At the DFT (r2SCAN) level, Hg3 S4 Se2 Zn3 (P-4m2) shows a volume per atom of 24 Å^3/atom. According to DFT (r2SCAN), Be2 Ge1 N4 Zr1 (I-42m) has a volume per atom of 10 Å^3/atom. According to DFT (r2SCAN), B8 Si2 Y5 (P4/mbm) has a volume per atom of 14 Å^3/atom. At the DFT (r2SCAN) level, Al1 As2 Ge2 Li1 Si5 (C2/m) shows a volume per atom of 21 Å^3/atom. According to DFT (r2SCAN), ordered W<sub>0.5</sub>Mo<sub>0.5</sub>O<sub>3</sub> (P-1) has a volume per atom of 13 Å^3/atom. At the DFT (r2SCAN) level, Ni1 O4 S1 (Cmcm) shows a volume per atom of 11 Å^3/atom. Experiment gives Ni1 O4 S1 (Cmcm) a volume of 10.68 Å³/atom (diffraction). At the hybrid DFT (HSE06) level, SnWO4 (Pnna) shows a volume per atom of 14 Å^3/atom. Experimentally, SnWO4 (Pnna) has a volume of 13.65 Å³/atom (diffraction). At the r²SCAN+rVV10 level, Cr2 Pt1 Se6 (P-31m) shows a volume per atom of 21 Å^3/atom. According to DFT (r2SCAN), Ir1 Ni1 O3 (R-3) has a volume per atom of 10 Å^3/atom. According to DFT (r2SCAN), ScHfRuIr (F-43m) has a volume per atom of 17 Å^3/atom. According to DFT (r2SCAN), Pd3BH (R-3c) has a volume per atom of 11 Å^3/atom. According to DFT (r2SCAN), B1 Ba3 N3 (Cmcm) has a volume per atom of 21 Å^3/atom. According to DFT (r2SCAN), MgCo2O4 (R3m) has a volume per atom of 10 Å^3/atom. At the DFT (r2SCAN) level, C2 Nb1 Ti1 (I4<sub>1</sub>/amd) shows a volume per atom of 11 Å^3/atom. According to DFT (r2SCAN), CrN (P63/mmc) has a volume per atom of 9 Å^3/atom. Experimentally, CrN (Fm-3m) has a volume of 8.92 Å³/atom (diffraction). At the r²SCAN+U level, Cu2 Na4 O3 (Cmcm) shows a volume per atom of 13 Å^3/atom. According to r²SCAN+rVV10, C15 TaV<sub>2</sub> (Fd-3m) has a volume per atom of 15 Å^3/atom. As measured, TaV2 (Fd-3m) has a volume of 15.29 Å³/atom (diffraction). According to DFT (r2SCAN), O1 Sr1 Te1 Zn1 (R3m) has a volume per atom of 23 Å^3/atom. According to DFT (r2SCAN), ordered Ga<sub>0.25</sub>Al<sub>0.75</sub> (R-3m) has a volume per atom of 16 Å^3/atom. According to r²SCAN+U, F3 Fe2 O1 (Amm2) has a volume per atom of 12 Å^3/atom. According to DFT (r2SCAN), half-Heusler FeTiTe has a volume per atom of 17 Å^3/atom. At the r²SCAN+rVV10 level, Au3 Cs1 Ga4 (P4/mmm) shows a volume per atom of 24 Å^3/atom. According to r²SCAN+rVV10, Se7 Zn6 (C2/c) has a volume per atom of 23 Å^3/atom. At the DFT (r2SCAN) level, Bi3 O11 Ti3 (P2/c) shows a volume per atom of 12 Å^3/atom.